Cu2Cr3SnS8 [R-3m] / r2SCAN meta-GGA / root-mean-square displacement of Cu along one axis at 0 K: 0.047 Å / root-mean-square displacement of Cr along one axis at 0 K: 0.042 Å / root-mean-square displacement of Sn along one axis at 0 K: 0.037 Å / root-mean-square displacement of S along one axis at 0 K: 0.048 Å
hexagonal europium perchlorate [P6$_{3}$/m] / r2SCAN meta-GGA / volume: 13.6 Å³/atom; vs observed: volume 13.31 Å³/atom (diffraction)
AgAuF6 [R-3] / r2SCAN meta-GGA / specific isochoric heat capacity c$_{v}$ at T = 298 K: 0.412 J g⁻¹ K⁻¹
monoclinic K$_{3}$BAs$_{2}$ [C2/c] / r²SCAN+rVV10 (remark: without LO-TO splitting) / maximum zone-center phonon frequency (no LO-TO splitting): 1000 cm⁻¹